| compound | space group | system | theory | remark | ω_max(Γ) [cm-1] | measured |
|---|---|---|---|---|---|---|
| MoSeTe | #160 | - | PBE+D3(BJ) | without LO-TO splitting | 316 | - |
| InNb2AsS4 | P-3m1 | - | PET-OMat-S (machine-learned potential) | without LO-TO splitting | 419 | - |
| AlPS2Te2 | C2 | +3% biaxial strain in the (001) plane, other dimensions held | PBE+D3(BJ) | without LO-TO splitting | 510 | - |
| Pb4PtRh | #67 | - | MACE-MPA-0 (machine-learned potential) | without LO-TO splitting | 113 | - |
| La2ScAlO6 | P4/mmm | - | MACE-MPA-0 (machine-learned potential) | without LO-TO splitting | 711 | - |
| N4NbTaTi2 | #160 | - | PET-OMAD-S (machine-learned potential) | without LO-TO splitting | 615 | - |
| zirconium nitride bromide (ZrNBr) | - | 2D form, -2% biaxial strain in its plane | SevenNet-l3i5+D3(BJ) (machine-learned potential) | without LO-TO splitting | 660 | - |
| HLi2 | #164 | - | DFT (PBEsol) | without LO-TO splitting | 731 | - |
| CdSiSb2 | P3m1 | - | PET-MAD-S 1.6 (machine-learned potential) | without LO-TO splitting | 351 | - |
| Nb2O9Pb3Zr | #35 | - | MACE-MPA-0 (machine-learned potential) | without LO-TO splitting | 571 | - |
| WMoS4 | P-6m2 | - | GFN1-xTB (tight binding) | doubtful: it relaxed to a cell whose proportions differ from the given one's by over 8%; without LO-TO splitting | 445 | - |
| niobium arsenide (NbAs) | #109 | on the lattice of NbP | DFT (PBEsol) | without LO-TO splitting | 314 | unstrained NbAs (non-centrosymmetric body-centred tetragonal (NbAs type), I41md): highest zone-centre phonon 268.2 cm⁻¹ (single crystal, 300 K, polarized micro-Raman) |
| cubic BaF2 | Fm-3m | - | r2SCAN meta-GGA | without LO-TO splitting | 243 | highest zone-centre phonon 240.9 cm⁻¹ (fluorite, single crystal, 300 K, Raman spectroscopy) |
| hcp copper | - | - | GFN1-xTB (tight binding) | without LO-TO splitting | 148 | - |
| Li2NbO6V | #38 | - | SevenNet-0 (machine-learned potential) | without LO-TO splitting | 895 | - |
| ordered ZnS0.5Se0.5 | #156 | - | DFT (PBE) | without LO-TO splitting | 287 | - |